Simulation summary

Formula  Space group  Case  expt.  Method  Remark  Result
Cd3S2Te  Imm2  (100) surface, 8.5 Å film  -  HISS+SOC  -  electron affinity χ 3.73 eV
La2Pt3HfGe4  P-4m2  Al substituting for Pt (4-fold site), 8.33% Al  -  PBEsol  -  DOS near EF (about ±0.4 eV) 0.397 states/eV per atom
Al6Ga4TiHf  I-42m, No. 121  -  -  r2SCAN+D3(BJ)-ATM  -  volume 17.0 Å³/atom
Ti2ZnMgO6  R3, No. 146  -  -  HSE06  -  volume 10.3 Å³/atom
Cs2SbOF5  I4mm, No. 107  neutral vacant Cs site (Va(Cs)), 36-atom simulation cell, with respect to the elemental phases  -  r2SCAN+D4  -  formation energy 5.81 eV
Sb4STe5  Pm  Br substituting for Te (site 2 of 5), 1 in 20  -  r²SCAN  doubtful: it includes the strain energy of another functional's geometry  substitution energy -0.43 eV
Au2ScLuBa2Te6  C2/m, No. 12  -  -  r2SCAN0  -  volume 31.0 Å³/atom
zirconia  Pbcn, No. 60  -  -  PBEsol  -  Debye temperature from elastic constants 428.2 K
ordered Sr0.5Ca0.5Ga2  F-43m, No. 216  neutral vacant Sr site (Va(Sr)), 48-atom simulation cell, with respect to the elemental phases  -  r2SCAN+SOC  doubtful: it includes the strain energy of another functional's geometry  formation energy 1.60 eV
NiCoFe2  Pmmm, No. 47  (110) surface, 4.0 Å thick film  -  MACE-MPA-0 (machine-learned potential)  -  surface energy γ 1.97 J m-2
wolframite-type nickel molybdate  P2/c, No. 13  -  band gap = 1.7 eV (polycrystal, 295 K, optical reflectance edge)  PBEsol+DMFT  not the ground state  calculated band-gap energy 2.23 eV
TiTaNbRu3  P4mm  neutral Nb-on-Ta antisite, 24-atom cell, from the pure elements  -  PBEsol  -  formation energy 0.31 eV
NiMg4O5  C2/m, No. 12  (100) surface, 17.1 Å thick film  -  HISS  -  electron affinity χ 3.47 eV
Ga3InCu  P21/m, No. 11  (010) surface, 7.8 Å thick film  -  LDA  doubtful: it includes the strain energy of another functional's geometry  surface energy γ 0.83 J m-2
Al5Pd  I4/mcm, No. 140  Cd-on-Al substitution (Cd(Al)) (9-fold site), substituted fraction x = 1/40  -  PBEsol  -  substitution energy 0.41 eV
Zn3Cd2S2Se3  Imm2, No. 44  (100) surface, 8.0 Å thick film  -  BEEF-vdW  -  calculated band-gap energy 1.65 eV
MoW3Ta2N6  Cm, No. 8  neutral O interstitial (O(i)), 36-atom supercell  -  r2SCAN+D3(BJ)  -  DOS near EF (about ±0.4 eV) 0.390 states/eV per atom
AgMg2Ca3  P4/mmm, No. 123  Zn-on-Mg substitution (Zn(Mg)), substituted fraction x = 1/8  -  r2SCAN+rVV10  -  substitution energy -0.10 eV
MgSnC2O6  R-3  Ge substituting for C, 1 in 14  -  HSE06  -  calculated width of the largest electronic gap close to EF 4.765 eV; calculated energy gap between occupied and unoccupied states 4.765 eV
AlGa2InO6  C2/c, No. 15  -  -  PBEsol  -  wavenumber of the lowest-lying optical phonon at the Brillouin zone centre (negative if imaginary) 77.79 cm^-1
WSc6Si7  C2/c, No. 15  two widely spaced dopants  -  HSE12s  doubtful: the average over energy may be far from the value at the Fermi level itself, and can even change the other way  DOS near EF (about ±0.4 eV) 0.392 states/eV per atom
Sc2SiS  Cmcm, No. 63  -  -  r²SCAN  -  cell length a 3.813 Å; cell parameter along the b axis 20.31 Å; c-axis length 3.698 Å
scheelite-type BaMoO4  I41/a  Ag substituting for Mo, 1 in 4  -  r²SCAN  -  cell spin magnetic moment 3 μB; maximum site-projected spin moment 0.754 μB
HgCdSeTe  Pmc21, No. 26  (110) surface, 7.7 Å thick film  -  PBEsol  -  surface energy γ 0.19 J m-2